The (0001) facet of hexagonal close-packed Na (12.4 Å thin film) was studied in RPBE, where its work function Φ equals 2.91 eV. When Na (Im-3m) is measured, the work function is 2.75 eV. The (11-20) facet of trigonal MnTiAsSb (P3m1) (7.5 Å thin film) was studied in PBE, where its work function Φ equals 4.52 eV. The (0 1 0) facet of C54 TiGe2 (Fddd) (6.4 Å thin film) was studied in PBEsol, where its work function Φ equals 4.64 eV. Within PBEsol, the (1 1 0) facet of Heusler MnNi2Sb (Fm-3m) (8.4 Å thin film) is found to have a work function Φ of 4.47 eV. A free-standing 2D crystal of 4H-NbSe2 (P-6m2) (4 monolayers) was studied in r²SCAN+D3(BJ), where its work function Φ equals 5.75 eV. As measured, NbSe2 (P63/mmc) has a work function of 5.9 eV. Within PBE, a (001) film of TiMo (about 10 Å thick ({211} on the underlying cubic axes), with Al for the outermost Ti) is found to have a work function Φ of 4.42 eV. The (0 1 0) facet of monoclinic ordered Ga0.5Al0.5Sb (Cm) (11.2 Å thin film) was studied in LDA, where its work function Φ equals 4.43 eV. Within PBE, a free-standing 2D crystal of 1T-TiSe2 (3 monolayers) is found to have a work function Φ of 5.36 eV. The (010) surface of W2GeSi3 (Amm2) (4.6 Å film) was studied in PBEsol, where its work function Φ equals 4.63 eV. The (1 0 0) facet of orthorhombic W2MoSi6 (Fmmm) (9.1 Å thin film) was studied in PBE, where its work function Φ equals 4.31 eV. The (110) surface of Cu (Fm-3m) (7.6 Å film) was studied in PBE, where its work function Φ equals 4.45 eV. Experimentally, it has a work function of 4.48 eV (fcc, single crystal, (110) face, photoemission). The (0 1 0) facet of monoclinic ordered Zr0.5Ti0.5N (C2/m) (4.7 Å thin film) was studied in PBEsol, where its work function Φ equals 3.09 eV. The (100) surface of HfNi2GaAs (I4mm) (5.7 Å film) was studied in PBE, where its work function Φ equals 4.36 eV. A sheet of NbSSe (P63mc) (1 layer) was studied in PW91 (remark: doubtful), where its work function Φ equals 5.87 eV. Within r2SCAN, a neutral B-site vacancy in a sheet of BAs (32-site supercell) is found to have a work function Φ of 5.25 eV. Within r2SCAN, the (0 0 1) facet of monoclinic PdSeS (P2_1/c) (5.6 Å thin film) is found to have a work function Φ of 5.11 eV.